DFT results

## Sn₂PO₄Cl (Ama2, orthorhombic), biaxial ε∥ = -1.6%, (001) plane
PBEsol results
maximum first-shell bond length around oxygen: 1.566 Å
perpendicular strain ε⊥ along the (001) normal: 1.087 %

## NbTaCu₂O₆ (R3, rhombohedral), under 6 GPa
HSEsol results
calculated Eg (direct): 1.721 eV

## Pb (Fm3̄m, cubic)
r2SCAN+rVV10 results
volume: 31 Å³ per atom
lab value: volume = 30.32 Å³/atom (diffraction)

## SnCd₂GeO₆ (R3, rhombohedral)
PBE results
harmonic mean of the directional hole effective masses: 2.063 m_e

## TiSiO₄ (Pnc2, orthorhombic), biaxial ε∥ = -3%, (001) plane
SevenNet-l3i5 (machine-learned potential) results
volume: 9 Å³ per atom

## LaErPAs (R3m), +1.5% uniaxial strain along [0001]
PBE results
mean lateral strain ε_lat: -0.449 %

## zinc-blende CdS (F4̄3m, cubic), under 2 GPa
GW (G₀W₀@PBE) results
calculated Eg (direct): 2.011 eV
lab value: CdS (sphalerite, F-43m) at ambient pressure: band gap = 2.4 eV

## RuCoSi4 (R-3m)
revTPSS results
calculated VBM–CBM gap: 0.0 eV

## AlCoFe₂ (P4/mmm, tetragonal), +4.5% [110]/[001] shear strain
PBEsol results
DOS near EF (about ±0.2 eV): 0.928 states/eV per atom
mean carrier speed at the Fermi energy: 2.446 10⁵ m/s
electron spin polarization in an energy window around EF: -59.46 %
largest atomic spin magnetic moment: 1.946 μ_B
strain-induced change in total energy: 9.810 meV per atom
τ: 6.198 GPa

## Bi₂STe₂ (R3m, rhombohedral), under 3 GPa
LDA results
volume: 28 Å³ per atom
lab value: Bi2STe2 (R-3m) at ambient pressure: volume = 32.48 Å³/atom (diffraction)

## SrLaFe2O6 (R32)
revTPSS results
net magnetization: 0.6 μB per atom

## Sn₃Ge₃Si₂ (P3m1, trigonal)
PET-OMat-S (machine-learned potential) results
remark: without LO-TO splitting
top zone-centre optical mode: 358 cm-1

## Al₄GaYN₆ (Cm, monoclinic), biaxial ε∥ = -0.5%, (001) plane
PBE results
volume: 12 Å³ per atom

## cubic perovskite HfSrO₃
SCAN results
remark: doubtful: it includes the strain energy of another functional's geometry
energy relative to the I4/mcm phase: 25.63 meV per atom

## hcp Ru (P63/mmc)
PET-MAD-S 1.6 (machine-learned potential) results
remark: without LO-TO splitting
top zone-centre optical mode: 228 cm-1

## beta-GaSe
r2SCAN+D4 results
remark: doubtful: it includes the strain energy of another functional's geometry
formation energy from the elements: -0.7 eV atom⁻¹
lab value: GaSe (phase not stated): formation enthalpy = -38.5 kcal/mol (298 K)